Cd2CuO3 [Immm, No. 71] (+0.5% biaxial strain in the (100) plane) was studied in PBE, where its DOS near E_F (about ±0.2 eV) equals 0.138 states/eV per atom.
CdSnN2 (cadmium tin nitride) [R3m, No. 160] (on the lattice of ZnSnN2) was studied in LDA, where its DOS near E_F (about ±0.2 eV) equals 0.135 states/eV per atom.
ordered Ta0.2Nb0.8 [Fmmm, No. 69] (on the lattice of TaMo4) was studied in vdW-DF-cx, where its DOS near E_F (about ±0.2 eV) equals 1.345 states/eV per atom.
Ba2PbSnO6 [P4/mmm, No. 123] was studied in r2SCAN (remark: doubtful), where its DOS near E_F (about ±0.2 eV) equals 0.040 states/eV per atom.
Within PBE, ordered Hf0.2Ti0.8N [R-3m, No. 166] (-1.5% uniaxial strain along [11-20]) is found to have a DOS near E_F (about ±0.2 eV) of 0.415 states/eV per atom, a ΔE vs. the undeformed cell of 3.010 meV atom⁻¹ and a uniaxial normal stress (compression negative) of -6.375 GPa.
Within PBE, Fe2Co3Ni3 [Pmmm, No. 47] (+3% biaxial strain in the (001) plane) is found to have a DOS near E_F (about ±0.2 eV) of 0.827 states/eV per atom, a spin polarisation in the vicinity of the Fermi level of -56.98 % and a largest atomic spin magnetic moment of 2.691 Bohr magnetons.
KBaFe4As4 [C2/m, No. 12] was studied in SCAN, where its DOS near E_F (about ±0.2 eV) equals 0.625 states/eV per atom, its spin polarisation in the vicinity of the Fermi level equals -2.45 % and its largest atomic spin magnetic moment equals 2.229 Bohr magnetons.
Within PBE, Ti4CN3 [P4/mmm, No. 123] is found to have a DOS near E_F (about ±0.2 eV) of 0.400 states/eV per atom.
SnCuO2 [P4mm, No. 99] was studied in PBE+D3, where its DOS near E_F (about ±0.2 eV) equals 0.370 states/eV per atom and its avg. Fermi velocity v_F equals 3.668 10⁵ m/s.
Within PBEsol, B2 YZn [Pm-3m, No. 221] (-1% biaxial strain in the (111) plane) is found to have a DOS near E_F (about ±0.2 eV) of 1.158 states/eV per atom, an avg. Fermi velocity v_F of 2.835 10⁵ m/s, a ΔE vs. the undeformed cell of 2.121 meV atom⁻¹ and an average in-plane stress (tensile positive) of -1.430 GPa.
La2RuAlO6 [P4/mmm, No. 123] was studied in PBEsol, where its DOS near E_F (about ±0.2 eV) equals 0.347 states/eV per atom, its spin polarisation in the vicinity of the Fermi level equals -7.07 % and its largest atomic spin magnetic moment equals 0.206 Bohr magnetons.
Within PBEsol, ZnZrH6 [R-3m, No. 166] (at 10 GPa) (remark: doubtful) is found to have a DOS near E_F (about ±0.2 eV) of 0.075 states/eV per atom.
Within SCAN, TaNb2C3 [R32, No. 155] (+3% uniaxial strain along [0001], other dimensions held) is found to have a DOS near E_F (about ±0.2 eV) of 0.788 states/eV per atom.
Experiment gives NiAl (Pm-3m) a shear modulus of 76 GPa, a Young's modulus of 184 GPa (293 K), a C11 of 212 GPa and a C12 of 143 GPa (B2, single crystal, 298 K). Within rev-vdW-DF2, B2 nickel monoaluminide [Pm-3m, No. 221] is found to have a DOS near E_F (about ±0.2 eV) of 0.413 states/eV per atom, an avg. Fermi velocity v_F of 7.433 10⁵ m/s, a polycrystalline shear modulus in the Voigt-Reuss-Hill approximation of 73.08 GPa, a Hill-averaged Young's modulus of 190.8 GPa, an elastic tensor component C11 of 210.5 GPa and an elastic tensor component C12 of 140.3 GPa.
Within vdW-DF-C09, Cd3AsSb [Pm-3m, No. 221] is found to have a DOS near E_F (about ±0.2 eV) of 0.873 states/eV per atom.
Within PW91, PtAgCu3 [R3m, No. 160] is found to have a DOS near E_F (about ±0.2 eV) of 0.335 states/eV per atom.